{"compound": "cubic Ga1 Sn1 V6", "space_group": "Pm-3", "system": "ferromagnetic", "method": "DFT-PBEsol", "net moment [μB per atom]": 0.21}
{"compound": "trigonal Mo2 S8 V1 W1", "space_group": "P3m1", "system": "(0001)-plane biaxial strain: +3%", "method": "DFT-r2SCAN", "net moment [μB per atom]": 0.08}
{"compound": "PdCo", "space_group": "P3m1", "method": "DFT-PBEsol", "net moment [μB per atom]": 1.05, "observed": "PdCo (alloy, Fm-3m): saturation moment per atom 1.165 μB (magnetic induction)"}
{"compound": "cubic BaFeO3", "space_group": "Pm-3m", "system": "(001)-plane biaxial strain: +0.5%", "method": "DFT-PBEsol", "net moment [μB per atom]": 0.71, "observed": "unstrained BaFeO3 (cubic perovskite, Pm-3m): saturation moment per atom 0.7 μB (powder, in a saturating field, magnetisation)"}